Calculated properties

HSEsol predicts that Ta4C2PS (space group P-6m2) (on the lattice of V4C2PS) has a theoretical band-gap energy of 0.00 eV.
In experiments on AlIn3P4 (alloy, P63mc), the band gap is 2.05 eV (nanostructure, 300 K, cathodoluminescence). GLLB-SC gives AlIn3P4 (space group P-43m) (-3% uniaxial strain along [111]) a theoretical band-gap energy of 2.15 eV.